## monoclinic Ca4LaO(BO3)3 (space group Cm, #8)
r2SCAN+U, at the ground state's structure results
estimated E_CBM − E_5d for Eu²⁺: 0.70 eV

## tetragonal gallium vanadium oxide GaVO4 (space group I-4, #82)
a fit to the RPA's screening (on r2SCAN's bands) results
inverse screening radius: 1.17 Å⁻¹

## Ir3Ge7-type Mo3Sb7
r2SCAN results
calculated VBM–CBM gap: 0.00 eV

## scheelite-type YVO4
B3LYP results
calculated VBM–CBM gap: 4.72 eV
measured: YVO4 (I41/amd): optical gap 3.7 eV (powder, 295 K, inflection point of the photoluminescence excitation edge)

## glaserite-type Rb3YV2O8
r2SCAN results
formation energy from the elements: -2.80 eV per atom

## hexagonal titanium tin nitride Ti3SnN2 (space group P6_3/mmc, #194)
PBEsol results
ρ: 6.50 g/cc
E_compound − E_competing phases: 23 meV atom⁻¹
density of states at the Fermi level: 0.62 per eV per atom

## monoclinic uranium vanadium oxide U2V2O11 (space group P2_1/c, #14)
HSE06 results
static dielectric constant: 8.6

## Sc2FeSi2 (space group C2/m)
r2SCAN results
compression modulus: 110 GPa